Formula; Symmetry; Functional; Average volume per atom [A^3/atom]; experimental value
TeS₂; #166; r²SCAN+rVV10; 24.9; -
Ag₂BeSnTe₄; #82; HSE06; 30.3; -
Cu₂InAlSe₄; #82; HSE06; 23.4; -
KCu₂NbSe₄; #40; r2SCAN; 26.1; volume 25.42 Å³/atom (diffraction)
Al₂C; #194; r2SCAN; 13.1; -
Lu₂W₃O₁₂; #60; r2SCAN; 20.2; -
SrCu2SiSe4; I222; HSE06; 23.8; -
Y₂Rh₃Ga₉; #63; r2SCAN; 16.5; -
GdMoO₅; #14; r2SCAN; 14.9; -
stranskiite (CuZn₂(AsO₄)₂); -; r²SCAN+U; 12.0; volume 12.06 Å³/atom (diffraction)
Na4AgF5; Immm; r2SCAN; 12.8; -
LaY₂Ni; #62; r2SCAN; 28.2; -
Fe5B2; C2/c; vdW-DF-cx; 9.4; -
YPS; Pnma; r²SCAN+rVV10; 19.8; -
Zr₆CuBi₂; #189; r2SCAN; 22.4; -
BaMg₁₀Ag₂; #69; r2SCAN; 23.8; -
V₅ZnGa₄; #123; r2SCAN; 14.2; -
RbSb₂Se₄; #2; r2SCAN; 31.6; -
Ba₂MgTe₃; #62; r2SCAN; 38.0; -
wurtzite CdSe; P63mc; r²SCAN+rVV10; 28.4; volume 28.05 Å³/atom (diffraction)
wakefieldite (YVO₄); -; PBE0; 13.2; volume 13.28 Å³/atom (diffraction)
MnCo₆As₄; #187; r2SCAN; 12.6; -
Zr₃ZnO; #63; r²SCAN+rVV10; 16.8; -
SrAl2S4; R-3m; r²SCAN+rVV10; 23.3; -
CoIn8; P4/nbm; r2SCAN; 24.9; -
Mn₆Rh₆Ga₃Ge; #166; r2SCAN; 13.8; -
double perovskite Ca₂MgIrO₆; -; r2SCAN; 11.4; -
KNbOI₄; #5; HSE06; 37.6; -
chalcopyrite CuGaSe₂; -; r²SCAN+rVV10; 21.6; volume 21.76 Å³/atom (293 K, diffraction)
LiGe2N3; Cmc21; r2SCAN; 11.1; -
ordered Ge₀.₁₂₅Si₀.₈₇₅; #215; r2SCAN; 20.4; -
Hg₄In₅Te; #12; r2SCAN; 27.8; -